Calculated properties

Crystal & Space group & System & Theory & Remark & Result & expt. \\
\hline
triclinic K$_2$Sb$_2$TeSe$_3$ & P1 & - & DFT (PBEsol) & - & electron effective mass m* 0.30 mₑ & - \\
trigonal Ba$_3$As$_2$S$_8$ & P$\bar{3}$m1 & +1.5% biaxial strain in the (0001) plane, other dimensions held & r2SCAN meta-GGA & doubtful & directionally averaged hole effective mass (harmonic mean) 0.864 mₑ & - \\
cubic Ba$_4$AsSe$_3$ & Pm$\bar{3}$m & - & PET-MAD-S 1.6 (machine-learned potential) & - & lowest zone-center optical phonon frequency (negative if imaginary) 58.30 cm^-1 & - \\
TaZr2Ru4Ge2Si2 & Immm & - & PET-OMAD-S (machine-learned potential) & - & lowest zone-center optical phonon frequency (negative if imaginary) 84.45 cm^-1 & - \\
hexagonal MnNi$_5$ & P$\bar{6}$2m & -1.5% biaxial strain in the (0001) plane & DFT (PBEsol) & - & magnetization M 0.91 μ_B/atom & - \\
orthorhombic Ta$_3$Au & Cmmm & at 8 GPa & r2SCAN meta-GGA & - & K$_0$ 237 GPa & - \\
monoclinic lead manganese tungstate & C2/m & spins up-up-down & LDA+U & - & largest local spin magnetic moment μ$_{spin}$ 4.116 μB; E − E(FM start) -10.61 meV per Mn atom & - \\
FeSn2 & I4/mcm & - & r2SCAN+rVV10 & doubtful & atomic volume 19.0 Å³/atom & volume 18.97 Å³/atom (diffraction) \\
Pb3Hg2S4Se & I-4m2 & on the lattice of Cd3Hg2S4Se & DFT (PBEsol) & - & directionally averaged hole effective mass (harmonic mean) 0.656 mₑ & - \\
trigonal Sn$_4$GeS$_4$Se$_6$ & P3m1 & +2.4% uniaxial strain along [0001] & MACE-MPA-0+D3(BJ) (machine-learned potential) & - & atomic volume 24.2 Å³/atom & - \\
Ga2Al2NP3 & Cm & +2% biaxial strain in the (100) plane, other dimensions held & TASK & - & electron effective mass m* 0.34 mₑ & - \\
rhombohedral CsSrCaO$_6$Cl & R3 & - & HSE06+BSE & - & lowest direct exciton binding energy 1.664 eV & - \\
monoclinic MnSnS$_3$ & P2$_1$/m & spins ferromagnetic & HSE06 hybrid DFT & - & theoretical bandgap energy 0.00 eV & - \\
monoclinic SnTiSSe$_3$ & Pm & - & PBEsol+DMFT & - & largest persistent d-electron local moment in the paramagnet 0.073 μB; largest equal-time local magnetic moment of any d shell 1.437 μB; quasi-particle mass in units of the bare band mass 1.023 & - \\
Zr2V2PtSe10 & P3m1 & - & r2SCAN+rVV10 & - & atomic volume 22.8 Å³/atom & - \\
La3Sb2Te & P-3m1 & - & r2SCAN meta-GGA & - & calculated density 6.229 g/cm^3; average nearest-neighbor distance 3.244 Å; cell parameter a 4.629 Å; unit cell dimension c 11.32 Å; average La-site bond length (6 nearest neighbors) 3.272 Å & - \\
MgHg2S3 & Cm & Imm2 order & LAK & doubtful: it includes the strain energy of another functional's geometry & energy difference ΔE with respect to the Cc ordered configuration 0.235 meV atom⁻¹ & - \\
trigonal TaW$_2$S$_4$Se$_2$ & P3m1 & +1.5% biaxial strain in the (0001) plane & r2SCAN meta-GGA & - & DOS near E$_F$ (about ±0.2 eV) 0.270 states/eV per atom & - \\
orthorhombic Cu$_2$TeS & Cmc2$_1$ & - & HSE06 hybrid DFT & - & DOS near E$_F$ (about ±0.2 eV) 0.096 states/eV per atom & - \\
hexagonal Ga$_4$Se$_3$S & P6$_3$mc & - & r2SCAN+D3(BJ) & - & theoretical bandgap energy 1.55 eV & - \\
monoclinic MgZn$_2$Hg$_2$Te$_5$ & Cm & - & PET-OMat-S (machine-learned potential) & without LO-TO splitting & highest optical phonon frequency at Γ 251 cm^-1 & - \\
tetragonal Ir$_2$Ni$_4$In$_2$C & P4/mmm & - & r2SCAN meta-GGA & - & DOS near E$_F$ (about ±0.2 eV) 0.380 states/eV per atom & - \\
Lu2ZnGe2 & Immm & - & HSE12s+SOC & - & theoretical bandgap energy 0.00 eV & - \\
tetragonal ZrPt$_3$ & I4/mmm & on the lattice of ZrAl3 & DFT (PBEsol) & - & θ$_D$^el 272.2 K & - \\
monoclinic Ca$_2$CoPt$_3$ & C2/m & - & DFT (PBEsol) & - & magnetization M 0.00 μ_B/atom & - \\
tetragonal Hf$_5$Cd$_4$Al & P4/mmm & +1.5% biaxial strain in the (001) plane & r2SCAN meta-GGA & - & out-of-plane strain normal to (001) -2.051 % & - \\
cubic Hf$_4$GaS$_8$ & F$\bar{4}$3m & - & PET-OMat-S (machine-learned potential) & - & longitudinal acoustic velocity (polycrystalline average) 3.385 km/s; v$_t$ (polycrystal) 1.888 km/s; θ$_D$^el 223.4 K & - \\
trigonal MnCo$_3$Al$_2$ & P$\bar{3}$m1 & - & DFT-LDA & - & theoretical bandgap energy 0.00 eV & - \\
cubic Sr$_2$UNiO$_6$ & Fm$\bar{3}$m & - & LDA+U & - & largest local spin magnetic moment μ$_{spin}$ 1.603 μB & - \\
trigonal Zn$_7$HgSe$_7$Te & P3m1 & +2% uniaxial strain along [0001], other dimensions held & HSE06 hybrid DFT & - & theoretical minimum direct energy gap 0.949 eV; strain energy 3.135 meV atom⁻¹; applied uniaxial stress (σ > 0 for tension) 2.206 GPa & - \\
tetragonal Cu$_2$CoAl$_4$ & P4/mmm & - & DFT-LDA & - & DOS near E$_F$ (about ±0.2 eV) 0.398 states/eV per atom & - \\
tetragonal ZnAc$_2$O$_4$ & I4/mmm & +1% biaxial strain in the (001) plane, other dimensions held & DFT (PBEsol) & - & directionally averaged hole effective mass (harmonic mean) 0.690 mₑ; strain energy 2.676 meV atom⁻¹; ⟨σ$_∥$⟩ (tension positive) 3.146 GPa & - \\